Calculated properties

When Rb2O2 (Cmce) (start: HSE06) is calculated with GW (G0W0@HSE06), the calculated VBM–CBM gap is 5.20 eV.

When orthorhombic perovskite CaS₃Zr is calculated with r2SCAN, the calculated VBM–CBM gap is 1.55 eV.

We ran r2SCAN+rVV10 on HfI₃N₃Ti₂ (Pmmn, orthorhombic) and found that its calculated VBM–CBM gap is 0.59 eV.

When Cs2Ba3I8 (C2) is calculated with HSE06, the calculated VBM–CBM gap is 4.58 eV.

We ran DD-r2SCANH with spin-orbit coupling on CoLuO₆Te (P312, trigonal) and found that its calculated VBM–CBM gap is 5.47 eV.

When CoRe (Pmma, orthorhombic) is calculated with r2SCAN, the calculated VBM–CBM gap is 0.00 eV.

When BiCs₂F₆Li (Fm-3m, cubic) is calculated with r2SCAN, the calculated VBM–CBM gap is 5.39 eV.

Experimentally, Ag5SbS4 (Cmc21) has a band gap of 1.6 eV (stephanite). We ran HSE06 on Ag5SbS4 (Cmc21) and found that its calculated VBM–CBM gap is 1.57 eV.

When C₃H₃N₃Cl₄ (C2, monoclinic) is calculated with r2SCAN+rVV10, the calculated VBM–CBM gap is 3.20 eV.

When AuSeTl (Cmcm, orthorhombic) is calculated with PBE, the calculated VBM–CBM gap is 0.57 eV.

We ran r2SCAN on Br₂Pd (R-3m, rhombohedral) and found that its calculated VBM–CBM gap is 0.78 eV.

In the lab, AsSi (C2/m) shows a band gap of 1.45 eV (powder, diffuse reflectance). We ran HSE06 on monoclinic AsSi and found that its calculated VBM–CBM gap is 1.82 eV.

When B₆GdTaW (P6mm, hexagonal) is calculated with PBE, the calculated VBM–CBM gap is 0.00 eV.

We ran HSE06 on ordered CsHg₀.₅Zn₀.₅Cl₃ (Fm-3m, cubic) and found that its calculated VBM–CBM gap is 1.63 eV.

When InLu₃Se₆ (P2₁/m, monoclinic) is calculated with r2SCAN+rVV10, the calculated VBM–CBM gap is 1.28 eV.

We ran PBEsol on CaSr₂ (P-3m1, trigonal) and found that its calculated VBM–CBM gap is 0.00 eV.

We ran HSE06 on Li3Ac3P4 (R-3m) and found that its calculated VBM–CBM gap is 0.77 eV.

When CePtSn (Pnma, orthorhombic) is calculated with r2SCAN, the calculated VBM–CBM gap is 0.00 eV.

When Au₂BaS₄Si (I-42m, tetragonal) is calculated with HSE06, the calculated VBM–CBM gap is 0.70 eV.

We ran r2SCAN on Mo₂Nb₂O₁₁ (C2, monoclinic) and found that its calculated VBM–CBM gap is 2.67 eV.

We ran r2SCANh on As₂Mg₃Te₂Zn₂ (P-4m2, tetragonal) and found that its calculated VBM–CBM gap is 1.62 eV.

When MgBeO2 (I-42d) is calculated with PBE0, the calculated VBM–CBM gap is 7.27 eV.

When Fe₄P₂Zr (P4₂/mnm, tetragonal) is calculated with r2SCAN+rVV10, the calculated VBM–CBM gap is 0.00 eV.

When KNZn (P6₃/mmc, hexagonal) is calculated with r2SCAN, the calculated VBM–CBM gap is 0.15 eV.